Calculated properties

GGA-PBEsol gives cadmium germanium diphosphide chalcopyrite a volume of 22.2 Å³/atom. As measured, it has a volume of 22.15 Å³/atom (diffraction).
r²SCAN gives Be$_{2}$Zn$_{3}$S$_{5}$ in R3m (+2.4% strain applied along the [0001] axis) an energy relative to the unstrained cell of 4.830 meV/atom and a uniaxial stress, positive in tension of 3.703 GPa.
DFT-LDA gives IrTl2SbO8 in Cmmm a density of states within about 0.4 eV of the Fermi level of 0.347 states/eV per atom.
r²SCAN predicts that Ba$_{3}$Ag$_{3}$Cd$_{2}$InGe$_{6}$ in F222 (+3.38% [010]/[100] shear strain) has a mean distance to the nearest neighbour of 2.818 Å, a shortest distance from In to its first shell of neighbours of 2.764 Å and a longest distance from In to its first shell of neighbours of 2.815 Å.
DD-RSH-CAM predicts that AlSeF in P$\bar{1}$ has a calculated band gap of 5.00 eV.
r²SCAN predicts that Mg2VPN4 in Fmm2 has a net moment of 0.00 μB/atom.
r²SCAN gives Bi2Se3 in Pccn (remark: doubtful) a mean electron mass of 0.27 m_e. Experimentally, Bi2Se3 (R-3m) has an electron mass of 0.155 m_e.
r²SCAN predicts that HfGeN$_{2}$O in Cc (biaxial ε$_{∥}$ = -0.5%, (001) plane) has an energy relative to the unstrained cell of 0.587 meV/atom and a mean in-plane stress, positive in tension of -0.875 GPa.